crystal  symmetry  system  method  remark  result  experiment
C-face 3C-SiC(111) with a 1:1:1 mixed CN/F/P termination  -  -  PBEsol  counted from the hydrogen-terminated face  added surface stress -4.51 N/m  -
Al5CuNd3  P-6  NM calculation  r2SCAN  -  formation energy -0.38 eV/atom  -
CsPo2Y  R-3m  -  HSE06  -  calculated least direct gap 2.23 eV  -
1 µm of GeSi, doped to 1e15 cm⁻³  -  -  PBE bands matched to HSE06, with golden-rule ionisation and PBE phonon scattering in an energy-diffusion equation  -  field at which holes ionise 10⁴ times per cm 0.285 MV/cm  -
(0001)-oriented GaS2Zr surface  R-3m  -  r2SCAN+rVV10  -  work function 3.58 eV  -
S2Te2Ti5  C2/m  -  r2SCAN+rVV10  -  largest atomic moment 0.66 μB; magnetisation 0.00 T; size of the spin polarisation at Fermi level 0.0 %; lead of parallel spins over the best other order -24 meV per magnetic atom  -
CTiZr  F-43m  -  r2SCAN  -  density 5.38 g/cm³; energy above competing phases 52 meV/atom; cohesive energy 6.69 eV/atom; states at Fermi level 0.32 per eV per atom  -
Cr3Ge  Pm-3n  -  PBEsol  -  formation energy -0.17 eV/atom  -
AuCu3-type lanthanum tristannide  -  -  PBE  -  formation energy -0.57 eV/atom  formation enthalpy -60.25 kcal/mol (AuCu3 type, 298 K, DTA)
SrIF  R-3m  -  r2SCAN  -  density 4.25 g/cm³; energy above competing phases 136 meV/atom; cohesive energy 4.32 eV/atom  -
Ir2NiRh  P4/nmm  -  r2SCAN  the magnetic order is undecided  net magnetic moment 0.33 μB/atom  -
As2BeCaZn  P-3m1  -  r2SCAN+rVV10  -  net magnetic moment 0.00 μB/atom  -
Ca3Pt  Pnma  -  r2SCAN  -  net magnetic moment 0.00 μB/atom  -
lithium tellurate  P2_1/c  -  the learned potential PET-MAD, at its own relaxed structure and not DFT's  -  volume in a learned potential, at its own relaxed structure 10.47 Å³ per atom; formation energy in a learned potential, at its own relaxed structures -1.636 eV per atom; energy above rivals in a learned potential, at its own relaxed structures 24 meV per atom  Li2TeO4 (P4122): volume 10.82 Å³/atom (diffraction)
LiCuO2  C2/m  interstitial H  r2SCAN, against HSE06's band edges  -  defect's donor level, below the conduction-band bottom 0.60 eV; interstitial hydrogen's acceptor level above the valence-band top 2.32 eV; defect's deepest level, from the nearer band edge 0.60 eV  -
Gd2InNi2  Cmmm  -  r2SCAN  -  volume 20.7 Å³/atom  -